Formula	Space group	System	Functional	Remark	Result	experimental value
Ga2IrSr2	No. 12	neutral vacant gallium site (9-fold site), 30 atoms per supercell	r2SCAN meta-GGA	-	maximum displacement of a host atom from its unrelaxed position 0.431 Å	-
Cd2Hg4S3Se3	Cm	-	SOGGA11-X	-	absorption edge at α = 10 μm⁻¹ 2.868 eV; reflectance (589 nm) 20.09 %; real refractive index (589 nm) 2.625; extinction coefficient k at 589 nm 0.001; real refractive index (193 nm) 2.215; extinction coefficient k at 193 nm 1.009	-
Co12Hf2Si7	No. 174	neutral vacant cobalt site (11-fold site), 42-atom supercell, referenced to the pure elements	DFT (PBEsol)	doubtful	ΔEf 1.35 eV	-
AuLaCaGe	No. 216	neutral interstitial boron, 32 atoms per supercell	r²SCAN+SOC	-	N(E) within ~0.4 eV of EF 0.363 states/eV per atom	-
Au3Ba6SbAs2	No. 71	-	DFT (PBEsol)	doubtful	hole effective mass (harmonic mean over directions) 0.456 m0	-
ZnPt3La4	No. 25	neutral vacant platinum site (site 1 of 3), 32-atom supercell, referenced to the pure elements	r²SCAN+SOC	doubtful: it includes the strain energy of another functional's geometry	ΔEf 2.35 eV	-
BaAuIn2Si	I4mm	neutral Si vacancy, 25-atom cell	r2SCAN meta-GGA	-	N(E) within ~0.4 eV of EF 0.396 states/eV per atom	-
Mg5Zn	R32	(10-10) surface, 7.7 Å film	r2SCAN meta-GGA	-	N(E) within ~0.2 eV of EF 0.401 states/eV per atom	-
hcp Ag	-	-	vdW-DF-cx	-	N(E) within ~0.4 eV of EF 0.281 states/eV per atom	-
AlAgBaGe2	No. 119	neutral antisite aluminum on the silver sublattice, 25-atom supercell, referenced to the pure elements	r2SCAN meta-GGA	-	ΔEf 0.15 eV	-
Ta2AlO6	P42/mnm	(001) surface, 13.4 Å film	r2SCAN meta-GGA	-	average nearest-neighbor distance 1.884 Å; height difference between the highest and lowest nuclei in the film 12.30 Å; shortest interatomic distance d_min 1.795 Å	-
VCs2OF5	No. 107	(1 0 0)-oriented surface, 9.3 Å thin film	DFT (PBEsol)	-	theoretical band gap 2.66 eV	-
Zr7C3N4	No. 8	boron dopant on a carbon site (site 2 of 3), site fraction 1/9	r2SCAN meta-GGA	-	length of lattice vector a 5.698 Å; b lattice parameter 3.289 Å; cell length c 18.89 Å; average nearest-neighbor distance at the 6-coordinate dopant site 2.342 Å; ΔV/V (per-atom volumes) 0.575 %	-
AgSc6Te2	No. 189	neutral antisite silver on the scandium sublattice (4-fold site), 27-atom supercell, referenced to the pure elements	OFR2	doubtful: it includes the strain energy of another functional's geometry	ΔEf 0.70 eV	-
LaRu2Ga3	P6/mmm	Zn substituting for Ga, 1 in 18	r2SCAN meta-GGA	-	energy of substitution 0.44 eV	-
K2CsAsO4	No. 121	(1 0 0)-oriented surface, 6.4 Å thin film	HSE06 hybrid DFT	-	surface energy γ 0.25 J m⁻²	-
TaTe2Br2	No. 12	(0 1 0)-oriented surface, 12.5 Å thin film	HSE06 hybrid DFT	-	N(E) within ~0.2 eV of EF 0.292 states/eV per atom	-
Cd4MnS4Se	I-4	P substituting for S, 8.33% P	TASK	-	theoretical largest eigenvalue gap in the neighborhood of the Fermi level 1.659 eV; theoretical energy separation between the highest filled and lowest empty states 0.089 eV	-
Ru3Sr2O8	No. 12	neutral vacant ruthenium site (site 1 of 2), 26-atom supercell, referenced to the pure elements	HSE06 hybrid DFT	doubtful: it includes the strain energy of another functional's geometry	ΔEf 4.73 eV	-
WSeS	No. 8	-	rev-vdW-DF2	-	theoretical band gap 0.98 eV	WSeS (P3m1): optical gap = 1.89 eV (film, 1 layer, 4 K, reflectance contrast and photoluminescence)
Zn2AuEuGe	No. 42	-	DFT (PBEsol)	-	magnetization M 1.36 Bohr magnetons per atom	-
Mn4YLaSi4	No. 123	-	DFT (PBEsol)	-	N(E) within ~0.4 eV of EF 0.648 states/eV per atom; spin polarization near the Fermi level -13.27 %; maximum site-projected spin moment 1.757 μ_B	-
CuPdSc2	No. 123	-	DFT (PBEsol)	-	atomic volume 17.0 Å³ per atom	-
Cu2AgNi	No. 166	-	DFT (PBEsol)	-	elastic Debye temperature θD 348.4 K	-
ordered AlAs0.2Sb0.8	No. 44	(1 0 0)-oriented surface, 8.6 Å thin film	PBEsol+D3(BJ)	doubtful: it includes the strain energy of another functional's geometry	surface energy γ 0.91 J m⁻²	-
ZnCaAsH	No. 166	-	r2SCAN meta-GGA	-	atomic volume 17.8 Å³ per atom	-
Ga3PSb2	No. 146	indium dopant on a gallium site (site 3 of 4), site fraction 1/24	HSE06 hybrid DFT	-	energy of substitution 0.43 eV	-
Mg2SeI2	P-3m1	sheet, 1 layer	SevenNet-l3i5+D3(BJ) (machine-learned potential)	-	formation energy per atom -1.26 eV/atom	-
AuRhAg2	No. 65	-	HISS	-	magnetization M 0.33 Bohr magnetons per atom	-
Mn3Co4Pt	P-4m2	Fe substituting for Co (site 2 of 3), 1 in 16	r2SCAN meta-GGA	doubtful	maximum site-projected spin moment 3.956 μ_B	-
L12 GaFe3	-	chromium dopant on a gallium site, site fraction 1/8	DFT (PBEsol)	doubtful	energy of substitution 0.95 eV	-
ordered AlAs0.25Sb0.75	No. 156	-	MACE-MPA-0 (machine-learned potential)	without LO-TO splitting	highest-frequency Γ mode without LO–TO splitting 314 cm⁻¹	-